crystal & symmetry & case & functional & remark & result & experimental value \\
\hline
tantalum disulphide (TaS2) & R-3m, No. 166 & - & PBE+D3(BJ) & - & N(E_F) 0.486 states/eV per atom; average electron speed at the Fermi level 6.053 10⁵ m/s & - \\
silver tantalum sulfide (AgTaS3) & Cmcm, No. 63 & molybdenum dopant on a tantalum site (MoTa), 1 out of 6 & PBEsol & - & ΔE_sub 1.75 eV & - \\
CuBiOTe & P4/nmm, No. 129 & (100) face, 6.0 Å thin film & r²SCAN & doubtful: it includes the strain energy of another functional's geometry & surface formation energy 0.44 J/m^2 & - \\
gallium aluminum nitride (GaAl5N6) & P3m1, No. 156 & magnesium dopant on an aluminum site (MgAl) (site 3 of 5), 1 out of 20 & MACE-MPA-0 (machine-learned potential) & - & ΔE_sub 1.79 eV & - \\
SnGe & R-3m & (0001) surface, 7.2 Å film, hydrogen-capped & PBEsol & - & calculated VBM–CBM gap 0.00 eV & - \\
orthorhombic Ag3Sn & - & - & LDA & - & ΔH_f -0.04 eV per atom & formation enthalpy = -18.8 kJ/mol (extrapolated from measurements at 327 to 427 K, at 298 K, by electromotive force measurements) \\
cubic Li3Bi & Fm-3m & Cd substituting for Li (next to 4 Bi and 4 Li), 1 in 24 & PBEsol & - & calculated energy gap between occupied and unoccupied states 0.000 eV & - \\
ZrSiN2F2 & - & (010) film, about 7 Å thick (on the ordered crystal's own axes), with Cl for the outermost F & PBEsol & - & EA 3.15 eV & - \\